Calculated properties

Within HISS, Ti4Cr4C3N (I4mm) is found to have a volume of 10 Å³/atom.
Within r²SCAN+D3(BJ), Hf4S6Se4Ti (P3m1) (-1% uniaxial strain parallel to [1-100]) is found to have a lowest optical phonon at the zone centre (negative if imaginary) of 12.96 cm⁻¹.
Within SG4, GeMg2Sb4Si (I-4) is found to have a volume of 30 Å³/atom.
Within hybrid DFT (HSE06), magnesium boron nitride (P4/mmm) (uniaxially strained by +2.4% along [001], zero transverse strain) is found to have a calculated smallest direct gap of 1.648 eV.
Within r²SCAN+SOC, AlCuSc2 (Amm2) is found to have a density of states within about 0.2 eV of the Fermi level of 0.799 states/eV per atom and a mean Fermi velocity of 3.099 10⁵ m/s.
Within PET-OMAD-S (machine-learned potential), HfPt2V (Imma) is found to have an elastic Debye temperature of 267.8 K.
Within DFT (LDA), C2NbV2 (R-3m) is found to have a volume of 11 Å³/atom.
Within DFT (r2SCAN), ScInN2 (Pmm2) (remark: without LO-TO splitting) is found to have a highest zone-center phonon of 619 cm-1.
Al2Pd9Sn (P-3m1) was studied in DFT (r2SCAN) (remark: doubtful: the cell and its end members may not have kept one structure), where its energy of mixing from Pd3Sn and Pd3Al in the Pm-3m structure equals 12.27 meV/atom.
MnP-type NiSi (Pnma) (+1% uniaxial strain along [100]) was studied in SevenNet-l3i5 (machine-learned potential), where its volume equals 12 Å³/atom. As measured, unstrained NiSi (Pnma) has a volume of 12.10 Å³/atom (diffraction).
Within DFT (PBEsol), Pd3S3Se2W (Cm) is found to have a volume of 18 Å³/atom.
Within vdW-DF2, C3SiTiW (P3m1) is found to have a formation energy of 0.0 eV/atom.
Within hybrid DFT (HSE06), L12 TaRh3 (Pm-3m) (remark: doubtful: it includes the strain energy of another functional's geometry) is found to have a formation energy of -0.8 eV/atom.
Within rVV10, ordered WTe1.5Se0.5 (Cm) is found to have a shear modulus (Hill average) of 29.38 GPa, a Young's modulus (Hill average) of 71.53 GPa, a highest zone-centre vibration of the computed cell of 249.2 cm⁻¹, an energy of mixing from WSe2 and WTe2 in the P63/mmc structure of 14.69 meV/atom and a Poisson's ratio (Hill average) of 0.217.
L12 CdPt3 was studied in DFT (PBEsol), where its formation energy equals -0.2 eV/atom.
Within DFT (r2SCAN), CsI2 (C2/m) (+6.75% shear strain between [010] and [100]) is found to have a mean distance to the nearest neighbour of 3.345 Å, a shortest distance from I to its first shell of neighbours of 2.883 Å and a longest distance from I to its first shell of neighbours of 3.295 Å.